HSE predicts that H substituting for N (site 4 of 4) in Hf3Ti4N7 in R-3m (4.76% H) (remark: doubtful: the cells may differ in a second way, such as a distortion that only some of them made, so their differences needn't come from the stated change) has a N(E) within ~0.4 eV of EF of 0.261 states/eV per atom. r²SCAN+D3(BJ)-ATM predicts that a (001)-oriented surface of intermetallic Mg2PdSn2 in I41/amd (film 9.8 angstroms in thickness) has a surface energy per unit area of 0.9 J/m^2. HSE predicts that a (110)-oriented surface of KNaPdSe2 (potassium sodium palladium selenide) in Cmc21 (film 3.6 angstroms in thickness) has an electron affinity of 2.3 eV. r²SCAN gives CoAlO4 (cobalt aluminum oxide) in Cmmm a bulk elastic modulus of 231 GPa. r²SCAN predicts that ZnW8N9 in Cc (middle pair) has a shortest Zn–Zn distance of 4.051 Å. GGA-PBEsol predicts that SrPbZr3O8 in Cm has a volume of 15 Å^3/atom. Experimentally, MgBi2O6 (P42/mnm) has an optical gap of 1.8 eV (at an unstated temperature, on a degenerate n-type polycrystal). HSEsol gives MgBi2O6 (magnesium bismuth oxide) in P42/mnm a calculated largest energy gap near the Fermi level of 0.909 eV and a calculated gap between the highest occupied and lowest unoccupied levels of 0.909 eV. r²SCAN gives a (100)-oriented surface of La3AlO (lanthanum aluminum oxide) in Cmcm (film 3.8 angstroms in thickness) a surface energy per unit area of 0.8 J/m^2. HSEsol+SOC gives a (110)-oriented surface of Ta2Co2AlSb (tantalum cobalt aluminum antimonide) in I-42d (film 10.2 angstroms in thickness) an IP of 4.4 eV. PET-OMat-S (machine-learned potential) predicts that intermetallic Eu5Pd2 in C2/c has an enthalpy of formation of -0.5 eV/atom. optB88-vdW gives a (111)-oriented surface of Cs2PoAt6 in Fm-3m (film 20.7 angstroms in thickness) an electron affinity of 4.5 eV. GGA-PBEsol gives N on the P site (N(P)) (next to 1 Al and 3 Ga) in Ga4AlP2Sb3 in Cm (1/6 substitution) (remark: doubtful: it includes the strain energy of another functional's geometry) an energy of substitution of 1.3 eV. HSE predicts that a (110)-oriented surface of MgS2 (magnesium sulfide) in Pa-3 (film 8.6 angstroms in thickness) has an electron affinity of 3.0 eV. r²SCAN+SOC gives Nb substituting for Ti in TiPtSi in Pnma (1 in 8) an energy of substitution of 0.6 eV. r²SCAN+D3(BJ) gives InGaSSe2 in R3m an a of 3.875 Å, a lattice parameter c of 28.16 Å, a volumetric mass density of 5.096 g/cm3, an average distance from each atom to its closest neighbor of 2.436 Å and a mean interlayer distance of 9.385 Å. GGA-PBEsol predicts that the (10-10) surface of La3AuAl3Si2 in P-62m (6.2 Å film) has a calculated bandgap of 0.0 eV. r²SCAN+rVV10 predicts that NbSe2I2 in C2/m has a calculated bandgap of 1.2 eV. PET-OMat-S (machine-learned potential) gives a sheet of Cu2Sb2Se5 in C2/m (1 layer) (remark: doubtful: it includes the strain energy of another functional's geometry) an enthalpy of formation of -0.1 eV/atom. PET-OMAD-S (machine-learned potential) predicts that Y2Pt6P (yttrium platinum phosphide) in R-3m has a polycrystalline shear modulus in the Voigt-Reuss-Hill approximation of 67.11 GPa, a Hill-averaged Young's modulus of 179.6 GPa, an elastic stiffness coefficient c11 of 287.8 GPa, an elastic stiffness coefficient c12 of 132.4 GPa, an elastic stiffness coefficient c13 of 139.1 GPa and an elastic stiffness coefficient c33 of 269.3 GPa. r²SCAN gives a (11-20)-oriented surface of intermetallic Y3PdAg2 in P-3m1 (film 10.0 angstroms in thickness) a surface energy per unit area of 1.1 J/m^2. GGA-PBEsol predicts that a neutral Mn vacancy in SrCaMnSe3 in Cmcm (36-atom cell) (remark: not the ground state) has a net spin magnetisation per cell of 23 Bohr magnetons and a highest spin magnetic moment among all atomic sites of 3.965 Bohr magnetons. r²SCAN gives a neutral Mg vacancy (V(Mg)) (site 1 of 2) in Mg3CdF8 (magnesium cadmium fluoride) in Cmmm (24-atom cell, μi = μi(pure element)) (remark: doubtful: it includes the strain energy of another functional's geometry) a formation energy E_f of 13.3 eV. GGA-PBEsol predicts that the (11-20) surface of MgPbS2 in R-3m (9.7 Å film) has an electron affinity of 3.7 eV. r²SCAN predicts that intermetallic Sc4PdCu2Ga in R-3m has a calculated bandgap of 0.0 eV.